Q: What does r²SCAN give for a vanadium-for-Ti substitution (site 1 of 2) in Li1 S6 Ti3 [P-3m1] (1-in-12 replacement)?
A: The density of states within about 0.4 eV of the Fermi level is 0.326 states/eV per atom, the spin polarisation near the Fermi level is 21.30 %, the net spin moment of the cell is 2.785 μB and the largest spin moment on one atom is 1.723 μB.

Task: estimate the PBE result for a neutral Ge vacancy (site 2 of 2) in germanium [P4₃2₁2] (cell size N_atoms = 24).
Answer: mean outward shift of the defect site's first shell of neighbours 0.156 Å and largest shift of a host atom 0.826 Å

Task: estimate the PW91 result for the Ge1 Pb4 Si1 (101) surface [P4/mmm] (4.1 Å thick) (remark: doubtful).
Answer: work function 3.9 eV

Q: What does PBE+D3(BJ) give for neutral interstitial Pt in platinum ditelluride [P-3m1] (Te-rich limit, 27-atom supercell)?
A: The defect formation energy is 2.5 eV.

Task: estimate the HSE03 result for the (110) surface of LiH [Fm-3m] (7.0 Å film).
Answer: theoretical band gap 3.7 eV

Task: estimate the LDA result for BCT-zinc monoxide.
Answer: volume 12 Å³ per atom
As measured, ZnO (P63mc) has a volume of 11.90 Å³/atom (293 K, diffraction).

Q: What does optB88-vdW give for trigermanium tetranitride [I-43d]?
A: The energy of formation is -0.1 eV per atom.
Experiment gives Ge3N4 (phase not stated) a formation enthalpy of -15.1 kcal/mol (298 K).

Q: What does PBEsol give for the neutral Co vacancy in Co1 Cu5 [R-3m] (Cu-rich limit, 24-atom supercell)?
A: The defect formation energy is 2.9 eV.

Q: What does HSE06@PBE give for sodium metagermanate [Cm]?
A: The theoretical widest gap near the Fermi level is 4.849 eV and the theoretical gap between filled and empty levels is 4.849 eV.

Task: estimate the PBE result for the Al4 Cu2 Ni1 (11-20) surface [R3m] (4.1 Å thick).
Answer: mean distance to the nearest neighbour 2.537 Å, distance between the film's outermost nuclei 2.981 Å and shortest distance between two atoms 2.369 Å

Task: estimate the optB88-vdW result for Ba3P [P-31m].
Answer: density of states within about 0.4 eV of the Fermi level 1.280 states/eV per atom

Task: estimate the HSE06@PBE result for the Ca1 F2 Hf1 O2 (11-20) surface [R3m] (7.4 Å thick).
Answer: electron affinity 1.1 eV

Task: estimate the r²SCAN+D3(BJ) result for 3R-molybdenum(IV) selenide [R3m].
Answer: hole mass (harmonic mean over directions) 0.897 m_e
Experiment gives MoSe2 (P63/mmc) a hole mass of 0.6 m_e (monolayer, 80 K, micro-ARPES).

Q: What does PBE give for a film, in (110) orientation, of indium monoarsenide (ca. 13 Å thick)?
A: The theoretical band gap is 0.5 eV.

Task: estimate the HSE06@PBE result for a 2D sheet of In4 S1 Se3 [C2/m] (1L) (remark: doubtful).
Answer: ionization potential 6.5 eV

Q: What does LDA give for Ir1 Ru1 [P4/mmm]?
A: The density of states within about 0.2 eV of the Fermi level is 0.937 states/eV per atom and the mean Fermi velocity is 6.688 10⁵ m/s.

Q: What does PBE+rVV10L give for a sheet of GaTaTe4 [P2/m] (2 layers)?
A: The density of states within about 0.2 eV of the Fermi level is 0.416 states/eV per atom.

Q: What does LDA give for a (100) film of Au3In (about 7 Å thick, with Co for the outermost Au)?
A: The work function is 4.6 eV.

Q: What does MACE-MPA-0 (machine-learned potential) give for an Al-for-Pt substitution in Pt1 Se2 Te2 Ti1 [P-3m1] (1-in-4 replacement) (remark: doubtful: it includes the strain energy of another functional's geometry)?
A: The substitution energy is 0.0 eV.

Task: estimate the PBE result for a neutral H interstitial defect in nickel [R-3m] (biaxially strained by +1.6% in the (111) plane, cell of 27 atoms).
Answer: density of states within about 0.4 eV of the Fermi level 1.497 states/eV per atom, spin polarisation near the Fermi level -70.56 %, net spin moment of the cell 17.28 μB and largest spin moment on one atom 0.698 μB

Q: What does PBEsol give for La4MnFe3Si4 [I-42m]?
A: The density of states within about 0.4 eV of the Fermi level is 0.918 states/eV per atom, the spin polarisation near the Fermi level is -22.70 %, the largest spin moment on one atom is 1.430 μB and the energy of mixing from LaFeSi and LaMnSi in the P4/nmm structure is 7.255 meV/atom.

Task: estimate the r²SCAN result for the rock salt magnesium monoxide (001) surface (10.4 Å thick).
Answer: ionization potential 5.4 eV
Experiment gives MgO (Fm-3m) an ionisation energy of 6.7 eV (MIES).

Q: What does PBE+D3(BJ) give for Cd substituting for Hg (1-fold site) in Hg2Ga2Se3Te [P3m1] (12.5% Cd)?
A: The density of states within about 0.4 eV of the Fermi level is 0.432 states/eV per atom.

Q: What does BLYP give for a neutral Sb-on-Ge antisite in a sheet of GeSb2Te4 (28-atom cell) (remark: doubtful)?
A: The work function is 3.6 eV.

Task: estimate the PBEsol result for the zinc blende tantalum(IV) carbide (110) surface (8.5 Å thick).
Answer: theoretical band gap 0.0 eV

Q: What does r²SCAN+rVV10 give for Pt1 S3 Se3 Sn2 [Cm]?
A: The theoretical widest gap near the Fermi level is 1.168 eV and the theoretical gap between filled and empty levels is 1.168 eV.

Task: estimate the PBE+D3(BJ) result for a Fe-for-Mo substitution in Mo1 S3 Se1 W1 [P3m1] (1-in-4 replacement).
Answer: net spin moment of the cell 2.001 μB and largest spin moment on one atom 1.797 μB

Task: estimate the PBEsol result for a film, in (100) orientation, of Nb1 O4 Ti1 (~10 Å thick ({110} of the parent tetragonal lattice), outermost O replaced by S).
Answer: density of states within about 0.2 eV of the Fermi level 0.513 states/eV per atom, spin polarisation near the Fermi level 18.38 % and largest spin moment on one atom 0.567 μB

Task: estimate the PBEsol result for yttrium orthotantalate [C2/m].
Answer: density 6.114 g/cm³, mean distance to the nearest neighbour 1.971 Å, lattice constant a 13.45 Å, lattice constant b 3.964 Å, lattice constant c 7.093 Å and β of the conventional cell 106.5 °
When YTaO4 (phase not stated) is measured, the density is 7.5 g/cm³ (Nb-activated phosphor).

Q: What does PBEsol give for a (10-10) film of InN (about 12 Å thick, with Ga for the outermost In)?
A: The ionization potential is 5.5 eV.

Task: estimate the PBE result for the Al6 As4 P1 Sb1 (010) surface [Cm] (18.4 Å thick).
Answer: surface energy 0.7 J/m²

Q: What does LAK give for the Al1 B2 N3 (100) surface [I-4m2] (8.1 Å thick)?
A: The electron affinity is 3.8 eV.